DFT results

In the lab, unstrained NiO (Fm-3m) shows an ordered moment of 1.698 μB (for Ni, 300 K, neutron powder diffraction). LDA (VWN) predicts that cubic nickel monoxide (+2.4% (001) biaxial strain) (remark: not the ground state; doubtful) has a density of states within about 0.2 eV of the Fermi energy of 1.020 states/eV per atom, an average v_F of 3.869 10⁵ m/s and a max. atomic spin moment m_s of 0.001 μ_B.
DFT-PBEsol gives InGaAl2N4 [Pm, monoclinic] a hole effective mass (harmonic mean over directions) of 0.540 m₀.
DFT-r2SCAN gives WMoN2 [Pmm2, orthorhombic] (-1% (100) biaxial strain) a density of states within about 0.2 eV of the Fermi energy of 0.506 states/eV per atom, a strain energy of 5.083 meV/atom and an average in-plane stress (tensile positive) of -7.963 GPa.
DFT-PBEsol predicts that tetragonal BaO2 [I4/mmm] (+0.8% biaxial strain in the (100) plane) has a strain energy of 0.650 meV/atom and an average in-plane stress (tensile positive) of 1.074 GPa.
DFT-PBE predicts that high cristobalite (silicon dioxide) (+2.4% [111] uniaxial strain) has a strain energy of 6.086 meV/atom and an axial stress under uniaxial loading (tensile positive) of 4.909 GPa.
DFT-PBEsol predicts that hcp Ni [P63/mmc] (at 4.5 GPa) (remark: doubtful) has an average v_F of 1.999 10⁵ m/s.
DFT-PBEsol gives Zn2Al3 [C2/m, monoclinic] (+2% (100) biaxial strain) a lattice parameter a of 9.069 Å, a b-axis length of 2.860 Å, a c-axis lattice parameter of 7.039 Å, a ρ_calc of 4.454 g cm⁻³, a ⟨d_NN⟩ of 2.745 Å and a minimum distance from Al to its nearest neighbors of 2.742 Å.
vdW-DF-cx gives InGaO2 [Cmmm] a volume of 18.1 Å³ per atom.